Computed values

Pt3S2Se4 (C2/m), 2D form, 1-layer; DFT-LDA; calculated minimum direct band gap: 1.562 eV
BaAl2P2 (P63/mmc), (11-20) surface, 6.0 Å film; BLYP; calculated minimum direct band gap: 0.225 eV
ZnCl2 (Pna21), (100) surface, 12.8 Å film; HSE06@PBE; calculated minimum direct band gap: 4.729 eV
zinc-blende SiGe, (110) surface plane, H-capped slab of thickness 13.8 Å; DFT (PBE); calculated minimum direct band gap: 0.926 eV
HfTiGe2Te8 (Cm), sheet, 2 layers; HSE06 hybrid DFT; calculated minimum direct band gap: 1.009 eV
SnNaP (P63mc), (11-20) surface plane, film 9.8 angstroms in thickness; PBE0@PBE; calculated minimum direct band gap: 1.318 eV
anosovite-type tantalum(V) nitride, (001) surface plane, film 10.2 angstroms in thickness; DFT-LDA; calculated minimum direct band gap: 1.232 eV
InKTe2 (I4/mcm); HSE06 hybrid DFT; calculated minimum direct band gap: 2.026 eV
In2AlP2As (P3m1), (11-20) surface, 4.2 Å film; HSE06@PBE; calculated minimum direct band gap: 2.687 eV
SnS2 (I-42d), (110) surface, 13.6 Å film; HSE06@PBE; calculated minimum direct band gap: 2.616 eV [experimental value: bulk SnS2 (CdI2 type, P-3m1): smallest direct gap = 2.88 eV (single crystal, forbidden direct transitions, optical absorption)]
wurtzite CdO (P63mc), (10-10) surface, 12.4 Å film; DFT-LDA; calculated minimum direct band gap: 0.190 eV [experimental value: bulk CdO (Fm-3m): smallest direct gap = 2.28 eV]
CdGeI6 (P312), sheet, 3 layers; PBE+D3(BJ) (remark: doubtful: the gap is so narrow that the bands may be crossed or inverted); calculated minimum direct band gap: 0.051 eV
ZnCdO2 (P3m1), (11-20) surface plane, film 5.2 angstroms in thickness; HSE06@PBE; calculated minimum direct band gap: 2.469 eV
t-hafnium oxide, (100) surface plane, film 16.0 angstroms in thickness; DFT (PBEsol); calculated minimum direct band gap: 3.721 eV [experimental value: bulk HfO2 (phase not stated): smallest direct gap = 5.9 eV]
BiSbS3 (P21/m), 2D form, 1-layer; HSE06@PBE; calculated minimum direct band gap: 1.796 eV
rock-salt SrS (Fm-3m); HSE06@PBE; calculated minimum direct band gap: 4.062 eV [experimental value: smallest direct gap = 4.83 eV (NaCl type, single crystal, 2 K, direct gap at X point)]
anti-CdCl2-type cesium oxide; HSEsol; calculated minimum direct band gap: 2.492 eV [experimental value: smallest direct gap = 2.2 eV (powder, 4.2 K, optical absorption)]
phenacite-type germanium nitride, (0001) surface plane, film 6.2 angstroms in thickness; DFT (PBE); calculated minimum direct band gap: 1.012 eV
W2SSe3 (Pmc21), 2D form, 2 monolayers; HSE06@PBE; calculated minimum direct band gap: 1.803 eV
InAlN2 (I-42d), (110) surface, 10.1 Å film; PBE0@PBE; calculated minimum direct band gap: 2.875 eV [experimental value: Al0.5In0.5N (alloy, wurtzite, P63mc): optical gap = 2.56 eV (film, sputtered on sapphire, degenerate n-type 10^20-10^21 cm-3, Burstein-Moss shifted)]
Al3Ga2P2As3 (Imm2); DFT (PBEsol); calculated minimum direct band gap: 1.311 eV
AlH3 (R-3c); PBE0@PBE; calculated minimum direct band gap: 4.070 eV [experimental value: optical gap = 3.72 eV (powder, UV-vis diffuse reflectance absorption edge)]
rutile TiO2 (P42/mnm), (001) surface, 7.4 Å film; PW91; calculated minimum direct band gap: 1.578 eV [experimental value: bulk TiO2 (rutile, P42/mnm): smallest direct gap = 3.2 eV]
Ga2AsP (Cm), (010) surface plane, film 11.7 angstroms in thickness; PBE+D3(BJ); calculated minimum direct band gap: 1.634 eV [experimental value: GaP0.5As0.5 (alloy, F-43m): smallest direct gap = 2.04 eV (polycrystal, 1e+17 carriers per cm³, 300 K, electroreflectance)]
wurtzite cadmium sulfide; SCAN; calculated minimum direct band gap: 1.542 eV [experimental value: band gap = 2.4 eV (295 K)]
In2NAs (Pmn21), (100) surface plane, film 5.8 angstroms in thickness; DFT (PBE); calculated minimum direct band gap: 0.718 eV
orthorhombic tridymite (silica) (C2221); PBE+D3; calculated minimum direct band gap: 5.810 eV [experimental value: SiO2 (P42/mnm): optical gap = 8.75 eV (single crystal, 290 K, optical absorption threshold)]
Al3PAs2 (Cc), (010) surface, 17.9 Å film; SCAN; calculated minimum direct band gap: 1.648 eV
AlGaInN3 (P3m1), (11-20) surface plane, film 8.2 angstroms in thickness; DFT (PBE); calculated minimum direct band gap: 0.861 eV
MgCaO4 (P21/c), (001) surface plane, film 10.3 angstroms in thickness; DFT-LDA; calculated minimum direct band gap: 3.170 eV
SnPb3O4 (I4mm), sheet, 2 layers; rev-vdW-DF2; calculated minimum direct band gap: 1.532 eV
MoWTe4 (Pmmn), 2D form, 1-layer; DFT (PBE); calculated minimum direct band gap: 1.112 eV